First-principles data

When GaBP<sub>2</sub> (space group R3m, #160) ((0001) in-plane biaxial strain of -2%) is calculated with GGA-PBE, the cell length a is 3.474 Å, the cell parameter along the c axis is 17.85 Å, the ρ is 3.803 g/cm3, the average distance from each atom to its closest neighbor is 2.069 Å, the d<sub>min</sub>(Ga–first shell) is 2.249 Å and the maximum first-shell bond length around gallium is 2.356 Å.
We ran PBE+U on ordered Rb<sub>0.5</sub>K<sub>0.5</sub>FeF<sub>4</sub> (space group Pmmn, #59) and found that its volume per atom is 15.6 Å^3/atom.
When TaWS2Se2 (space group P-6m2) is calculated with rev-vdW-DF2, the average DOS within approximately ±0.2 eV of the Fermi level is 0.443 states/eV per atom.
We ran GGA-PBE on a free-standing 2D crystal of ZrSe<sub>3</sub> (-0.8% in-plane biaxial strain) and found that its VBM depth below vacuum is 5.20 eV.
When Zr<sub>3</sub>N<sub>2</sub>O<sub>3</sub> (space group Cmc2<sub>1</sub>, #36) ((001) in-plane biaxial strain of +0.75%) is calculated with GGA-PBEsol, the maximum first-shell bond length around zirconium is 2.469 Å and the strain along the (001) plane normal is -0.562 %.
When AlB<sub>2</sub>P<sub>3</sub> (space group Cmcm, #63) is calculated with PET-OMat-S (machine-learned potential) (remark: doubtful: it includes the strain energy of another functional's geometry), the formation enthalpy is 0.12 eV/atom.
We ran GGA-PBEsol on H4NF (space group P63mc) and found that its m<sub>e</sub>* is 0.63 m_e.
When CsNC (space group Amm2, #38) (using the CsNO cell parameters) is calculated with MACE-MPA-0 (machine-learned potential) (remark: doubtful: it relaxed to a cell whose proportions differ from the given one's by over 8%; without LO-TO splitting), the highest optical phonon frequency at Γ is 2130 cm⁻¹.
When PtCoO<sub>2</sub> delafossite is calculated with GGA-PBE, the mean Fermi speed is 5.953 10⁵ m/s.
We ran GGA-PBE on CuMgS<sub>2</sub> (space group P-6m2, #187) and found that its formation enthalpy is -0.56 eV/atom.
We ran MACE-MPA-0 (machine-learned potential) on AuCu<sub>3</sub>Sn<sub>4</sub> (space group C2/m, #12) and found that its formation enthalpy is -0.06 eV/atom.
When Cs<sub>2</sub>BaZrS<sub>4</sub> (space group P-3m1, #164) (external pressure of 2 GPa) is calculated with GGA-PBE, the average DOS within approximately ±0.2 eV of the Fermi level is 0.888 states/eV per atom.
We ran DFT-LDA on Ir<sub>6</sub>TiSi<sub>2</sub> (space group P-6, #174) (external pressure of 9 GPa) and found that its computed energy band gap is 0.00 eV.
Measurements on CuGaO2 (R-3m) at ambient pressure find a volume of 11.32 Å³/atom (diffraction). We ran PBE+D3(BJ) on CuGaO<sub>2</sub> (space group I4mm, #107) (external pressure of 12 GPa) and found that its volume per atom is 11.0 Å^3/atom.
We ran GFN1-xTB (tight binding) on wurtzite GaP (space group P6<sub>3</sub>mc, #186) ((0001) in-plane biaxial strain of -1.5%) and found that its strain energy is 5.236 meV atom⁻¹ and its average in-plane normal stress (+ tensile, − compressive) is -2.522 GPa.
When ordered Mg<sub>0.5</sub>Zn<sub>0.5</sub>O (space group P3m1, #156) ((11-20) in-plane biaxial strain of +3%, no out-of-plane cell relaxation) is calculated with DFT-LDA, the strain energy is 18.49 meV atom⁻¹ and the average in-plane normal stress (+ tensile, − compressive) is 8.161 GPa.